- PtCuTe4 (P2/m): r2SCAN+rVV10 DOS near E_F (about ±0.4 eV) 0.498 states/eV per atom
- MnRuCoGa (F-43m): DFT-r2SCAN DOS near E_F (about ±0.4 eV) 0.822 states/eV per atom, spin polarization near the Fermi level 57.42 %, maximum spin magnetic moment on a single atom 3.039 Bohr magnetons
- cubic Rh-Zn compound RhZn₇ (Fm3̄m, cubic), Rh_Zn× (next to 12 Zn), simulation box of 32 atoms: r2SCAN+D3(BJ)-ATM DOS near E_F (about ±0.4 eV) 0.349 states/eV per atom
- trigonal niobium sulfide (NbS) (P3̄m1, trigonal), Pd_Nb, 1 in every 18 substituted: vdW-DF-C09 DOS near E_F (about ±0.4 eV) 0.567 states/eV per atom
- monoclinic Sc-Au-Ga compound Sc₃Au₂Ga₄ (C2/m, monoclinic), Ge_Ga (next to 1 Au and 2 Ga), 1 in every 16 substituted: r2SCAN+rVV10 DOS near E_F (about ±0.4 eV) 0.429 states/eV per atom
- rhombohedral Zr₃NbC₂N₂ (R3̄m, rhombohedral), W_Nb, 1 in every 4 substituted: DFT-HSE06 DOS near E_F (about ±0.4 eV) 0.260 states/eV per atom
- hexagonal niobium selenide (NbSe₂) (P6₃/mmc, hexagonal), Zn_Nb (site 1 of 2), 1 in every 12 substituted: rVV10 DOS near E_F (about ±0.4 eV) 0.634 states/eV per atom
- ZrTiSe₂Te₂, As_Te (site 4 of 4) in a sheet, 1 in every 12 substituted: DFT-PBEsol DOS near E_F (about ±0.4 eV) 0.349 states/eV per atom
- rhombohedral copper iron antimonide (CuFeSb) (R3m, rhombohedral): optB88-vdW DOS near E_F (about ±0.4 eV) 0.620 states/eV per atom, spin polarization near the Fermi level -15.65 %, maximum spin magnetic moment on a single atom 2.575 Bohr magnetons; vs measured: CuFeSb (P4/nmm): ordered moment 1.5 μB (for Fe, neutron powder diffraction)
- orthorhombic Ru-Pt-Al compound Ru₂PtAl₃ (Cmmm, orthorhombic), Cd_Al (14-fold site), 1 in every 12 substituted: DFT-r2SCAN DOS near E_F (about ±0.4 eV) 0.411 states/eV per atom
- Ca5Ag (C2/m), neutral Ca vacancy (12-fold site), 36-atom cell: DFT-HSE06 DOS near E_F (about ±0.4 eV) 0.833 states/eV per atom
- tetragonal Er-Ru-Sn compound ErRu₂Sn (I4/mmm, tetragonal): DFT-r2SCAN DOS near E_F (about ±0.4 eV) 0.954 states/eV per atom, spin polarization near the Fermi level -16.74 %, maximum spin magnetic moment on a single atom 3.000 Bohr magnetons
- rhombohedral niobium nickel silicide (Nb₂Ni₃Si) (R3̄m, rhombohedral): DFT-PBEsol DOS near E_F (about ±0.4 eV) 1.219 states/eV per atom
- tetragonal V-Ru-Zn compound V₂Ru₃Zn (P4/mmm, tetragonal), Au_Ru (next to 6 Ru and 8 V), 1 in every 12 substituted: DFT-PBEsol DOS near E_F (about ±0.4 eV) 0.687 states/eV per atom
- rhombohedral Ba-Pt-Pd-Ga compound Ba₂PtPdGa₆ (R3̄m, rhombohedral), V_Pd×, simulation box of 40 atoms: DFT-PBEsol DOS near E_F (about ±0.4 eV) 0.349 states/eV per atom
- tetragonal Hg₂PoTe (P4/mmm, tetragonal): SCAN DOS near E_F (about ±0.4 eV) 0.541 states/eV per atom
- tetragonal Cu-In compound CuIn₂ (I4₁/acd, tetragonal): HSEsol DOS near E_F (about ±0.4 eV) 0.259 states/eV per atom
- monoclinic HfZrTiVTe₈ (Cm, monoclinic): rev-vdW-DF2 DOS near E_F (about ±0.4 eV) 0.509 states/eV per atom, spin polarization near the Fermi level 32.25 %, maximum spin magnetic moment on a single atom 1.407 Bohr magnetons, mixing energy relative to Zr₂TiVTe₈ and Hf₂TiVTe₈ in the C2/m structure 0.166 meV per atom
- orthorhombic Sr₂Pd₄GeAs₃ (C222, orthorhombic), Na_Sr, 1 in every 6 substituted: DFT-HSE06 DOS near E_F (about ±0.4 eV) 0.410 states/eV per atom
- monoclinic Y₈P₄Se₃ (C2/m, monoclinic), V_P× (site 3 of 3), simulation box of 30 atoms: DFT (LDA) DOS near E_F (about ±0.4 eV) 0.449 states/eV per atom
- hexagonal Mg-Pd-Ag compound Mg₃Pd₂Ag₃ (P6̄2m, hexagonal): AM05 DOS near E_F (about ±0.4 eV) 0.329 states/eV per atom
- tetragonal barium silver arsenide (Ba₂Ag₆As₅) (I4/mmm, tetragonal): r2SCAN+SOC DOS near E_F (about ±0.4 eV) 0.212 states/eV per atom
- monoclinic IrNi₇GeSi₇ (Pm, monoclinic), Mn_Ni (site 3 of 7), x_Mn = 7.14%: DFT-PBEsol DOS near E_F (about ±0.4 eV) 0.316 states/eV per atom, spin polarization near the Fermi level -7.01 %, net spin magnetic moment per cell 0.597 Bohr magnetons, maximum spin magnetic moment on a single atom 0.617 Bohr magnetons
- monoclinic Pt-Pd-Cu compound PtPd₅Cu₆ (C2/m, monoclinic), Au_Cu (next to 6 Pd and 2 Pt), 1 in every 18 substituted: DFT-PBEsol DOS near E_F (about ±0.4 eV) 1.154 states/eV per atom
- L10 CoPt (P4/mmm), Si substituting for Co, 1 in 16: DFT-HSE06 DOS near E_F (about ±0.4 eV) 0.335 states/eV per atom, spin polarization near the Fermi level -34.37 %, maximum spin magnetic moment on a single atom 2.430 Bohr magnetons
- rhombohedral Zr₈C₅N₃ (R3̄m, rhombohedral), P_C (site 1 of 3), x_P = 20%: r2SCAN+SOC DOS near E_F (about ±0.4 eV) 0.258 states/eV per atom
- tetragonal Ni-Cu-Al compound NiCuAl (I4mm, tetragonal), Nᵢ×, simulation box of 27 atoms: DFT-r2SCAN DOS near E_F (about ±0.4 eV) 0.373 states/eV per atom
- YTi2Rh2 (I4/mmm), neutral Y vacancy, 25-atom cell: DFT-r2SCAN DOS near E_F (about ±0.4 eV) 0.840 states/eV per atom
- La3PdAl3Si2 (P31m), neutral Al-on-Si antisite, 27-atom cell: DFT-PBEsol DOS near E_F (about ±0.4 eV) 0.511 states/eV per atom
- orthorhombic scandium silicide (ScSi) (Pnma, orthorhombic), Ga_Si, 1 in every 16 substituted: AM05 DOS near E_F (about ±0.4 eV) 0.537 states/eV per atom
- BaCaPt3Cu (R3m): DFT-PBEsol DOS near E_F (about ±0.4 eV) 0.464 states/eV per atom, G_H 44.88 GPa, VRH-averaged elastic modulus E 119.3 GPa, mixing energy relative to Ca₂Pt₃Cu and Ba₂Pt₃Cu in the R3̄m structure 36.49 meV per atom, VRH Poisson's ratio 0.329, longitudinal sound velocity v_l (polycrystalline) 3.817 km s⁻¹
- tetragonal Mg-Y compound Mg₃Y₂ (P4/mmm, tetragonal), V_Mg× (site 3 of 4), simulation box of 40 atoms: HISS DOS near E_F (about ±0.4 eV) 0.651 states/eV per atom